Calculated properties

Compound; Symmetry; System; Method; Remark; Result; experiment
trigonal Ni3Ga2Al; No. 164; -; r²SCAN+rVV10; -; volume 12 Å³ per atom; -
orthorhombic Y7PbN8; No. 69; near configuration; DFT-LDA; -; calculated gap between filled and empty levels 0.000 eV; -
monoclinic InGaAl4P2As4; No. 12; -; optB88-vdW; -; density of states within about 0.4 eV of the Fermi level 0.375 states/eV per atom; -
FeCo6Ni2; -; (001) film, about 10 Å thick (on the ordered crystal's own axes); MS-PBEl; -; net moment 1.7 μB per atom; -
Ca2Ni2Ge; C2/c; -; HSE; -; density of states within about 0.2 eV of the Fermi level 0.388 states/eV per atom; -
Si6Ge5Sn; P-4m2; -; GGA-PBEsol; -; calculated gap between filled and empty levels 0.000 eV; -
monoclinic KNaPuCl6; No. 8; -; r²SCAN; doubtful: the cell isn't fully relaxed; calculated band gap 1.2 eV; -
tetragonal dicobalt boride; No. 140; -; r²SCAN; -; "density of states within about 0.4 eV of the Fermi level 0.688 states/eV per atom; spin polarisation near the Fermi level -61.52 %; largest spin moment on one atom 1.386 μB"; ordered moment 0.8 μB (tetragonal CuAl2-type, for Co)
rhombohedral NaClF2; No. 166; (10-10) face, slab thickness = 7.5 Å; GGA-PBEsol; -; ionization potential 6.4 eV; -
hexagonal Ti2Sn; No. 194; iron on the tin site (FeSn), 1/12 substitution; GGA-PBEsol; -; substitution energy 0.8 eV; -
KZrTe2; -; thin (11-20)-oriented layer, about 8 Å thick, orientation given in the ordered crystal's axes, with sodium in place of the outermost potassium; HSE; -; density of states within about 0.2 eV of the Fermi level 0.420 states/eV per atom; -
rhombohedral CdHg2Zn2S5; No. 160; indium on the cadmium site (InCd), 1/4 substitution; GGA-PBEsol; -; substitution energy 0.6 eV; -
tetragonal ZrIr2Ni; No. 123; silver on the nickel site (AgNi), 1/8 substitution; DFT-LDA; doubtful: it includes the strain energy of another functional's geometry; substitution energy 1.0 eV; -
orthorhombic CrRh2Ni5; No. 55; neutral nickel vacancy (VNi) (site 3 of 3), supercell size: 32 atoms; GGA-PBEsol; doubtful: the cells may be in different spin or electronic states, so their differences needn't come from the stated change; net spin moment of the cell 0.756 μB; -
CaSc4Zn5; P4/mmm; (110) surface, 4.7 Å film; r²SCAN; -; calculated band gap 0.0 eV; -
rhombohedral Au4InGa2; No. 166; (10-11) face, slab thickness = 3.6 Å; r²SCAN+SOC; -; work function 4.5 eV; -
trigonal Be4CdZn3Te8; No. 156; neutral tellurium vacancy (VTe) (site 6 of 8), supercell size: 48 atoms; DD-RSH-CAM; -; "calculated widest gap near the Fermi level 2.277 eV; calculated gap between filled and empty levels 2.277 eV"; -
orthorhombic Zn8N4H3F; No. 21; -; r²SCAN; -; energy of formation -0.2 eV per atom; -
antifluorite magnesium methanide; -; (110) face, slab thickness = 15.3 Å; PBEsol+D3(BJ); -; calculated smallest direct gap 0.661 eV; -
CuAgBiO3; Pc; -; SevenNet-0 (machine-learned potential); -; energy of formation -0.7 eV per atom; -
orthorhombic LaHfNO2; No. 24; phosphorus on the nitrogen site (PN), 1/6 substitution; PET-OMat-S (machine-learned potential); -; substitution energy 2.5 eV; -
hexagonal Mn4AlC2As; No. 187; (11-20) face, slab thickness = 5.8 Å; GGA-PBEsol; -; net moment 0.9 μB per atom; -
B2 rhodium aluminide; -; niobium on the aluminum site (NbAl), 1/16 substitution; r²SCAN+D3(BJ)-ATM; -; substitution energy 2.3 eV; -
tetragonal VNi2Zn; No. 123; -; PET-OMat-S (machine-learned potential); -; lowest optical phonon at the zone centre (negative if imaginary) 145.3 cm⁻¹; -